Simulation summary

Within r2SCAN, Co [Fm-3m] is found to have a bulk modulus of 213 GPa. When Co (Fm-3m) is measured, the bulk modulus is 187 GPa (fcc).
Al2YLaO6 [P4/mmm] was studied in HSE06@PBE, where its calculated smallest direct gap equals 5.324 eV.
ZnS [P63/mmc] was studied in PBE+D3(BJ) (remark: doubtful: it includes the strain energy of another functional's geometry), where its energy of formation equals -0.61 eV per atom. Measurements on ZnS (phase not stated) find a formation enthalpy of -206 kJ/mol, or -1.07 eV/atom (298 K).
Within PET-OMat-S (machine-learned potential), Ba2CeWS6 [P4/mmm] is found to have a lowest optical phonon at the zone centre (negative if imaginary) of -110.8 cm⁻¹.
Cu8SbAs3 [Amm2] (+1% equibiaxial strain in (010)) was studied in r2SCAN, where its lattice constant a equals 3.860 Å, its lattice constant b equals 7.615 Å, its lattice constant c equals 11.99 Å, its density equals 8.056 g/cm³, its mean distance to the nearest neighbour equals 2.504 Å and its shortest distance from Cu to its first shell of neighbours equals 2.488 Å.
Within RPBE, SiO2 [I41/amd] (remark: without LO-TO splitting) is found to have a top optical phonon of 897 cm⁻¹. Experimentally, SiO2 (rutile (stishovite), P42/mnm) has a highest zone-centre phonon of 967 cm⁻¹ (Raman scattering).
Within LDA, HfVPtSe6 [P3m1] (remark: doubtful: it includes the strain energy of another functional's geometry) is found to have an energy of formation of -0.76 eV per atom.
Within PBE, Hf2SrBaS6 [P-6m2] is found to have an energy of formation of -1.73 eV per atom.
Ag3Co [P-6m2] (+2% equibiaxial strain in (0001)) was studied in PBE, where its density of states within about 0.2 eV of the Fermi level equals 0.748 states/eV per atom, its mean Fermi velocity equals 4.325 10⁵ m/s, its spin polarisation near the Fermi level equals -58.94 %, its largest spin moment on one atom equals 1.873 μB and its mean in-plane stress, positive in tension equals 3.388 GPa.
Within PBE, CdMnTe2 [P3m1] (remark: not the ground state) is found to have a density of 5.191 g/cm³, a mean distance to the nearest neighbour of 2.767 Å, a lattice constant a of 4.581 Å, a lattice constant c of 7.439 Å and a mean distance from the Mn site to its 4 nearest neighbours of 2.757 Å.
Hf2SSe3 [P1] (same cell size and shape as Pt2SSe3) was studied in rev-vdW-DF2, where its density of states within about 0.2 eV of the Fermi level equals 0.124 states/eV per atom.
Ge2SbGaTe5 [P3m1] (+3% biaxial strain in the (0001) plane) was studied in rev-vdW-DF2, where its strain normal to the (0001) plane equals -3.680 %.
RbYCdN2 [P222] (-2.4% biaxial strain in the (100) plane) was studied in PBEsol, where its calculated band gap equals 0.38 eV.
ZrAl2BaO6 [R32] (at 1.5 GPa) was studied in PBE, where its mean electron mass equals 1.17 electron masses.
A free-standing 2D crystal of Bi2S3 (+2% in-plane biaxial strain) was studied in PBEsol, where its ionization potential equals 6.45 eV.
CsSbF6 [R-3] was studied in PBEsol, where its calculated band gap equals 4.88 eV.
ReWS3Te [P3m1] was studied in PBE (remark: doubtful: it includes the strain energy of another functional's geometry), where its energy of formation equals -0.31 eV per atom.
AgAu5AlSn [R3m] (on the lattice of AgCu5AlSn) was studied in PBEsol, where its density of states within about 0.2 eV of the Fermi level equals 0.234 states/eV per atom.
Within HSEsol, a free-standing 2D crystal of CoBrCl (+1.5% in-plane biaxial strain) is found to have an electron affinity of 4.06 eV.
SnGeO4 [Cmmm] was studied in TPSS (remark: without LO-TO splitting), where its top optical phonon equals 780 cm⁻¹.
Within PBE+D4, 2H-InCuO2 [P63/mmc] (remark: doubtful: it includes the strain energy of another functional's geometry) is found to have an energy of formation of -1.12 eV per atom.
Within r2SCAN, CdCs3Br5 [I4/mcm] is found to have a volume of 41.3 Å³ per atom. In experiments on CdCs3Br5 (I4/mcm), the volume is 40.29 Å³/atom (diffraction).
Within rev-vdW-DF2, WNbCN [Pmm2] (-1.5% equibiaxial strain in (010)) is found to have a volume of 10.5 Å³ per atom.
Mg6Sb3As [R-3m] was studied in r2SCAN+rVV10, where its calculated smallest direct gap equals 0.619 eV.
Within PBE, Ni9Fe2Mn [P-3m1] (+3% equibiaxial strain in (0001)) is found to have a lattice constant a of 5.173 Å, a lattice constant c of 6.052 Å, a density of 8.227 g/cm³, a mean distance to the nearest neighbour of 2.498 Å, a shortest distance from Fe to its first shell of neighbours of 2.499 Å and a longest distance from Fe to its first shell of neighbours of 2.587 Å.
Within LDA, SnVS4 [P3m1] is found to have a net moment of 0.17 μB per atom.
GaInZnTe4 [C2] (+3% equibiaxial strain in (001)) was studied in LAK, where its hole mass (harmonic mean over directions) equals 0.269 m_e.
Within PBE, Re2MoTa [P2/m] is found to have a mean distance from the Mo site to its 8 nearest neighbours of 2.738 Å.
TaNb3Bi4 [Pmm2] was studied in PBE, where its lattice constant a equals 3.840 Å, its lattice constant b equals 3.856 Å, its lattice constant c equals 12.57 Å, its density equals 11.55 g/cm³, its mean distance to the nearest neighbour equals 2.888 Å and its shortest distance from Bi to its first shell of neighbours equals 2.884 Å.
In2SSe2 [P-3m1] (+1% equibiaxial strain in (0001)) was studied in LDA, where its volume equals 24.0 Å³ per atom.
Within PET-OMAD-S (machine-learned potential), VTaN [P4/nmm] (remark: without LO-TO splitting) is found to have a top optical phonon of 575 cm⁻¹.
Within BLYP, t-ZrO2 is found to have a volume of 12.1 Å³ per atom. In the lab, it shows a volume of 11.16 Å³/atom (diffraction).